TlHGeF6 [P1] | HSE06 | computed band-gap energy: 6.3 eV
BaSr2NiO4 [C2/c], at 5 GPa | HSE06 | longest Sr–X distance (X = first-shell neighbor): 2.700 Å | ΔV/V: -5.265 %
Pb3Cd2S2Se3 [R3m] | HSE06 | computed band-gap energy: 1.2 eV
Sr3CaNi4C4 (strontium calcium nickel carbide) [I-42m] | revTPSS (remark: doubtful: it includes the strain energy of another functional's geometry) | ΔH_f: 0.1 eV atom⁻¹
AuAgPb4 intermetallic [P4/mmm] | PET-OMAD-S (machine-learned potential) | average volume per atom: 28 Å^3/atom
MgRhZn intermetallic [Imma] | SCAN | average DOS within approximately ±0.2 eV of the Fermi level: 0.385 states/eV per atom
Sr2GaSi (strontium gallium silicide) [Amm2] | MS2 | ΔH_f: -0.4 eV atom⁻¹
TiMo2 intermetallic [Cmmm], in the TiNb2 lattice | HSE06 | computed band-gap energy: 0.0 eV
YTeF [P63mc], in the YSeF lattice | HSE06 | computed band-gap energy: 2.3 eV
NbPd4 intermetallic [I4/m] | PET-OMat-S (machine-learned potential) | ΔH_f: -0.4 eV atom⁻¹
Ba2ZnWO6 (barium zinc tungstate) [Fm-3m], +1.2% biaxial strain parallel to (110) | HSE06+BSE | binding energy of the first direct exciton: 0.915 eV | lowest bright exciton energy: 4.155 eV | refractive index at 589 nm including excitonic effects: 2.275
Ca10CuAg intermetallic [I4/mmm], -1.2% biaxial strain parallel to (110) | PET-OMat-S (machine-learned potential) (remark: without LO-TO splitting) | highest phonon wavenumber at q = 0 (without LO–TO splitting): 180 cm⁻¹
CaAlF6 (calcium aluminum fluoride) [Fm-3m], -0.75% [111] uniaxial strain | PET-MAD-S 1.6 (machine-learned potential) | average volume per atom: 16 Å^3/atom
Cu2MnSiSe4 [I-42m], +1.6% biaxial strain parallel to (001) | SevenNet-0 (machine-learned potential) | lowest optical phonon frequency at Γ (imaginary shown as negative): 49.50 cm⁻¹
Cd3Sn3Se2Te4 [C2/m] | r²SCAN+SOC | average DOS within approximately ±0.4 eV of the Fermi level: 0.162 states/eV per atom
Mg2SeTe [R-3m] | r²SCAN+D3(BJ) | energy relative to the R3m phase: 7.34 meV/atom
K2TiRuO6 (potassium titanium ruthenium oxide) [Fm-3m] | BLYP | ΔH_f: -2.0 eV atom⁻¹
HfRhNiZn intermetallic [I-4m2] | HSE06 | single-crystal elastic constant C13: 155.0 GPa | single-crystal elastic constant C33: 238.0 GPa | single-crystal elastic constant C44: 91.18 GPa | Poisson's ratio (Voigt–Reuss–Hill average): 0.334 | polycrystalline P-wave velocity: 4.775 km/s | transverse elastic wave velocity in the polycrystal: 2.385 km/s
Li3CuCl4 (lithium copper chloride) [I-42m] | PBEsol | crystallographic density D_x: 2.389 g/cm³ | nearest-neighbor distance averaged over all atoms: 2.318 Å | lattice parameter along the a axis: 5.399 Å | unit-cell edge length c: 10.78 Å | average distance from the Li site to its 4 nearest neighbors: 2.350 Å
Ga3SbN2 [Cmc21] | PET-OMAD-S (machine-learned potential) | average lattice thermal conductivity at 300 K: 14.70 W/m-K | directionally averaged lattice thermal conductivity at 300 K without isotope scattering: 15.14 W/m-K
MgLaRu2Ge2 (magnesium lanthanum ruthenium germanide) [P4mm] | r²SCAN | computed band-gap energy: 0.0 eV
BaAg2Se2 [I4/mmm] | PBEsol (remark: without LO-TO splitting) | highest phonon wavenumber at q = 0 (without LO–TO splitting): 166 cm⁻¹
Sr2PdIn3 intermetallic [Cm] | PBEsol | lowest optical phonon frequency at Γ (imaginary shown as negative): 68.19 cm⁻¹ | EPC constant λ: 0.271 | electron mean free path λ (300 K): 11.03 nm
Sr2Sn intermetallic [Fm-3m] | WC | average volume per atom: 41 Å^3/atom [experiment: Sr2Sn (Pnma): volume = 37.94 Å³/atom (diffraction)]
CoAg5 intermetallic [Cmmm] | PET-OMat-S (machine-learned potential) (remark: not the ground state) | ΔH_f: 0.2 eV atom⁻¹
Zr5NbN6 [P-6m2] | PBEsol | intrinsic resistivity at 300 K: 31 uOhm cm
cubic zirconium(IV) nitride, biaxially strained by +2% in the (001) plane, cell otherwise fixed | HSE06 | computed band-gap energy: 1.6 eV [experiment: unstrained Zr3N4 (cubic (c-Zr3N4), I-43d): band gap = 1.6 eV]
Ba2Au intermetallic [Fm-3m] | PBEsol | bulk elastic modulus: 24 GPa
Zn4SSe2Te [Pmm2], +1.2% [100]/[010] shear strain | PBEsol (remark: without LO-TO splitting) | highest phonon wavenumber at q = 0 (without LO–TO splitting): 286 cm⁻¹
LaNiGa5 [P4/mmm] | HSE03 | average volume per atom: 19 Å^3/atom
Sc2CoPt3Ag2 [Fmmm] | r²SCAN+rVV10 | net magnetization: 0.1 μB/atom
α-quartz GeO2 [P3121], +3% biaxial strain in the (0001) plane | LDA | lowest optical phonon frequency at Γ (imaginary shown as negative): 108.7 cm⁻¹ | one-third of the trace of the high-frequency dielectric tensor: 3.231 | n_∞ (orientational average): 1.798 | linear birefringence (e-ray index minus o-ray index): 0.024 [experiment: unstrained GeO2 (P42/mnm): electronic permittivity = 4.4 (along c); unstrained GeO2 (hexagonal, P3121): size of the birefringence = 0.04; unstrained GeO2 (quartz, P3121): refractive index = 1.735]